Compound  Space group  Case  Functional  Result  measured
Ca2Bi2Te5  P-3m1  -  r²SCAN+rVV10  V/N 35.2 Å3/atom  -
ordered Ge0.5Si0.5O2  Cmmm  uniaxial strain ε = +1% along [100]  revPBE+D3(BJ)  V/N 8.8 Å3/atom  -
InSbSe3  R3m  -  r2SCAN  calculated band gap 0.53 eV  InSbSe3 (α, orthorhombic): band gap = 1.1 eV
ZrSiO4 (zirconium silicate)  P2  -  MACE-MPA-0 (machine-learned potential)  V/N 19.4 Å3/atom  ZrSiO4 (I41/amd): volume = 10.95 Å³/atom (diffraction)
Hf3SnS8  -  isolated sheet  optB86b-vdW  ionization potential (IP) 6.59 eV  -
Sr2RuSnO6  I4/m  -  PBEsol  a-axis lattice constant 5.580 angstrom; c-axis lattice parameter 8.107 angstrom; density ρ 6.461 g/cc; average distance from each atom to its closest neighbor 2.105 angstrom; minimum first-shell distance around Sn 2.048 angstrom; longest Sn–X distance (X = first-shell neighbor) 2.072 angstrom  -
SnGe2Te3  P1  P1 ordered phase, 56% dissimilar pairs  PET-OMat-S (machine-learned potential)  V/N 30.2 Å3/atom  -
ZnSiO3  Imm2  +2.4% uniaxial strain along [100], other dimensions held  PBEsol  orientationally averaged effective hole mass (harmonic average) 0.965 m₀; strain energy 6.420 meV atom⁻¹; uniaxial stress (tension positive) 10.02 GPa  -
ferroelectric orthorhombic zirconia  -  (100)-plane biaxial strain: +3%, cell clamped out of plane  rigid-ion Morse (force field)  strain energy 39.01 meV atom⁻¹; average in-plane normal stress (+ tensile, − compressive) 16.74 GPa  -
RbLiTa2O6  Amm2  -2% biaxial strain in the (001) plane  revPBE  calculated band gap 2.65 eV  -
InScZnO4  R3m  uniaxial strain ε = -2% along [11-20]  PBEsol  orientationally averaged effective hole mass (harmonic average) 1.706 m₀  -
TlSe-type TlInS2  I4/mcm  -  PBEsol  orientationally averaged effective hole mass (harmonic average) 0.500 m₀  -